Calculated properties

Compound & Symmetry & Case & experiment & Theory & Remark & Result \\
\hline
olivine-type SnMg$_2$S$_4$ & - & antisite Sn on the Mg sublattice, site 4a at 0 0 0 & - & r2SCAN with HSE06 band edges & further charges may be stable & number of unpaired electrons (q = +2) 0.00; number of unpaired electrons (q = +1) 1; number of unpaired electrons (q = 0) 0.00 \\
Sn$_2$SrSe$_3$ & Immm & (101) surface plane, outermost layer SnSe, subsurface SrSe, from the bulk band edges & - & r2SCAN+rVV10 & - & VBM depth below vacuum 4.12 eV \\
RbTmO2 & R-3m & Tm on Rb's site & - & r2SCAN with HSE06 band edges & further charges may be stable; 4f levels left out & (2+/1+) defect level above the top of the valence band 4.25 eV; (2+/1+) defect level below the bottom of the conduction band 0.91 eV \\
SnMn$_2$S$_4$ & Cmmm & (010) surface plane, outermost layer a half layer of SnS$_2$, subsurface Mn$_2$S$_2$ & - & DFT (r2SCAN) & - & outward displacement of the outermost Sn atoms relative to the slab centre -0.25 Å; outward displacement of the outermost S atoms relative to the slab centre 0.02 Å \\
beta-Ga$_2$O$_3$ & C2/m & Ti replacing Ga adjacent to S replacing O & - & DFT (r2SCAN) & - & metastable (4+/3+) defect level above the top of the valence band -0.27 eV; metastable (3+/2+) defect level above the top of the valence band 0.71 eV; metastable (2+/1+) defect level above the top of the valence band 0.05 eV \\
27R-SiC & - & Al replacing Si, site 3a at 0 0 0.44 & - & r2SCAN with HSE06 band edges & further charges may be stable & number of unpaired electrons (q = 0) 1; number of unpaired electrons (q = -1) 0.00 \\
SnAsSe$_4$ & C2/m & - & - & r2SCAN+rVV10 & - & computed band gap including spin-orbit coupling 0.00 eV \\
VMn$_3$Te$_8$ & R$\bar{3}$m & - & - & r2SCAN+rVV10 & - & nearest-neighbour bond length d(Mn–Te) 2.70 Å; nearest-neighbour bond length d(V–Te) 2.71 Å \\
β-Si$_3$N$_4$ & P6$_3$/m & C replacing N, site 2c at 1/3 2/3 0.25 & - & hybrid DFT (HSE06) & - & zero-phonon line (ZPL) for electron capture at q = 0 3.26 eV; relaxation energy E$_{rel}$ (electron capture, initial charge 0) 0.92 eV; average phonon energy ⟨ħω⟩ for electron trapping at a defect of charge 0 94 meV; lower bound to the Huang-Rhys S factor for electron capture at a centre in charge state 0 9.8; classical ΔE$_b$ for nonradiative electron capture at charge 0 1.48 eV; luminescence peak if a centre of charge 0 captures an electron radiatively 2.34 eV \\
takedaite (Ca$_3$B$_2$O$_6$) & - & (10$\bar{1}$1) surface plane, outermost layer O, subsurface CaBO, from the bulk band edges & - & hybrid DFT (HSE06) & - & VBM depth below vacuum 4.79 eV \\
MoB$_3$ & R$\bar{3}$m & (0001) surface plane, outermost layer a half layer of Mo, subsurface 3 B & - & DFT (r2SCAN) & - & workfunction 2.59 eV \\
Rh$_3$Hf$_2$Ca & P4/mmm & (100) surface plane, outermost layer a half layer of CaHf$_2$, subsurface 3 Rh & - & DFT (r2SCAN) & - & isotropic part of the surface stress tensor (positive for tension) 2.2 N/m \\
orthorhombic Si$_2$N$_2$O & Cmc2$_1$ & Be hopping between interstitial positions, doubly positive & - & DFT (r2SCAN) & - & energy barrier for migration along [0 0 1] 0.96 eV; upper-bound migration barrier for 2D percolation within the (1 0 0) plane 2.04 eV; migration barrier ΔE$_m$ in all three dimensions (upper limit) 3.92 eV \\
Nb$_2$O$_2$F$_3$ & C2/c & (100) surface plane, outermost layer a half layer of F, subsurface F and Nb, from the bulk band edges & - & DFT (r2SCAN) & - & VBM depth below vacuum 5.62 eV \\
V3B2 & P4/mbm & (201) surface, ending in B over V & - & DFT (r2SCAN) & - & workfunction 4.52 eV \\
Cu2MgSiSe4 & Pmn21 & interstitial H, in the growth that favours it most & - & r2SCAN with HSE06 band edges & - & formation energy with the Fermi level at midgap 1.72 eV \\
bixbyite In2O3 & Ia-3 & Sn on In's site next to a vacancy of In & - & hybrid DFT (HSE06) & the host may rearrange around Sn_In–v_In(+2); v_In(+2) can rearrange into a lower defect; the host may rearrange around v_In(+2) & binding energy E$_b$ for Fermi level at the host's own trapped hole's level (positive = bound) -0.27 eV \\
CuSbS$_3$ & R$\bar{3}$ & (0001) surface plane, outermost layer 3 S, subsurface Cu, from the bulk band edges & - & hybrid DFT (HSE06) & - & VBM depth below vacuum 6.35 eV \\
Hg(NO3)(OH) & P21/c & O vacancy, site 4e at 0.44 0.2 0.5 & - & hybrid DFT (HSE06) & further charges may be stable & (2+/1+) defect level above the top of the valence band 0.30 eV; (2+/1+) defect level below the bottom of the conduction band 3.49 eV; (1+/0) defect level above the top of the valence band 1.38 eV; (1+/0) defect level below the bottom of the conduction band 2.41 eV \\
KPO$_3$ & P2$_1$/c & C replacing O, site 4e at 0.16 0.04 0.14, in the growth that favours it most & - & r2SCAN with HSE06 band edges & - & E$_f$(q = +2, E$_F$ = E$_{VBM}$) -0.13 eV; E$_f$(q = +1, E$_F$ = E$_{VBM}$) 2.18 eV; E$_f$(q = 0, E$_F$ = E$_{VBM}$) 4.19 eV; E$_f$(q = -1, E$_F$ = E$_{VBM}$) 7.34 eV; E$_f$(q = -2, E$_F$ = E$_{VBM}$) 13.00 eV \\
In$_4$Te$_3$ & Pnnm & - & formation enthalpy = -235.5 kJ/mol, or -0.3487 eV/atom (powder, 298.15 K, bomb calorimetry of the reaction with Te to InTe) & r2SCAN+rVV10 & - & E above hull 0.0 meV atom⁻¹; cohesive energy of the solid 2.96 eV per atom; theoretical density 6.22 g/cc; DFT+SOC formation energy -0.372 eV per atom \\
Ca$_2$SiB$_2$O$_7$ & P$\bar{4}$2$_1$m & N replacing O, site 8f at 0.08 0.18 0.81, in the growth that favours it most & - & r2SCAN with HSE06 band edges & - & E$_f$(q = +2, E$_F$ = E$_{VBM}$) 0.98 eV; E$_f$(q = +1, E$_F$ = E$_{VBM}$) 1.60 eV; E$_f$(q = 0, E$_F$ = E$_{VBM}$) 2.71 eV; E$_f$(q = -1, E$_F$ = E$_{VBM}$) 5.31 eV \\
V$_{1-x}$Fe$_x$ (x = 0.25) & Im$\bar{3}$m & random solid solution & - & DFT (r2SCAN) & - & mean magnitude of m$_s$(Fe) inside atomic spheres 2.03 μ_B; mean magnitude of m$_s$(V) inside atomic spheres 0.50 μ_B \\
(Ga$_x$Lu$_{1-x}$)$_2$O$_3$ (x = 0.979) & C2/m & random solid solution & - & DFT (r2SCAN) & - & mean atomic volume 10.6 Å3/atom \\
VZnAgO$_4$ & I$\bar{4}$ & F replacing O & - & hybrid DFT (HSE06) & - & (1+/0) defect level above the top of the valence band 2.22 eV; (1+/0) defect level below the bottom of the conduction band 1.55 eV \\
La2SnO2S3 & Pnma & (001) surface, ending in half a plane of La4S6 over Sn, from the bulk band edges & - & hybrid DFT (HSE06) & - & conduction band minimum below the vacuum level 2.56 eV \\
BaNb5O8 & P4/m & - & - & DFT (r2SCAN) & - & computed band gap E$_g$ 0.00 eV \\
trigonal CsO12Se2Ta3 & P-3m1 & missing O atom, 6i site at (0.49, 0.51, 0.82) & - & hybrid DFT (HSE06) & further charges may be stable & (2+/0) defect level above the top of the valence band 2.62 eV; (2+/0) defect level below the bottom of the conduction band 1.53 eV \\
calcium-ferrite-type Ga$_2$CaO$_4$ & - & (001) surface plane, outermost layer O, subsurface O and 2 Ga, from the bulk band edges & - & DFT (r2SCAN) & - & conduction band minimum below the vacuum level 1.52 eV \\
CoMg$_{13}$ & C2/m & (100) surface plane, outermost layer Mg, subsurface 2 Mg & - & DFT (r2SCAN) & - & outward displacement of the outermost Mg atoms relative to the slab centre -0.11 Å \\
ThCr2Si2-type Co$_2$BaAs$_2$ & - & (101) surface plane, outermost layer a half layer of Ba, subsurface Co & - & DFT (r2SCAN) & - & site-projected magnetic moment of the outermost Co atoms 1.54 μ_B \\
Al$_2$Ru$_3$Si$_3$ & P$\bar{1}$ & vanadium replacing Ru, site 2i at 0.04 0.29 0.42, in the growth that favours it most & - & r2SCAN with HSE06 band edges & further charges may be stable & formation energy with the Fermi level at midgap 0.57 eV \\